crystal	space group	case	measured	method	volume per atom [Å³ per atom]
ZrTiAg	I4mm, no. 107	-2% axial strain in the [100] direction	-	HSE06 hybrid DFT	19.1
A15 Nb₃Au	-	-	volume 17.73 Å³/atom (diffraction)	PET-MAD-S 1.6 (machine-learned potential)	17.8
BaCdAu₂Ga	I4̄m2, no. 119	-	-	HSE12	25.0
Cs2PbF6	P-3m1	-	-	GGA-PBEsol	19.8
MoPt₄	I4/m, no. 87	biaxially strained by -0.5% in the (001) plane	-	mBEEF	14.5
ScCo2Ag	P4/mmm	-	-	DFT-LDA	13.3
SrPbSb2O4Cl2	Amm2	-	-	r2SCAN+rVV10	18.5
Ba₃NAs	P6₃/mmc, no. 194	-	-	GGA-PBEsol	29.1
ZrPd	P4/nmm, no. 129	-	-	GGA-PBEsol	18.1
CdAlSbSe	R3m, no. 160	biaxially strained by -1.2% in the (0001) plane	-	DFT-LDA	27.1
IrIn₆	P4/mmm, no. 123	pressurized to 1 GPa	-	GGA-PBEsol	23.2
cobalt digermanide	Cmce, no. 64	-	-	PET-MAD-S 1.6 (machine-learned potential)	14.0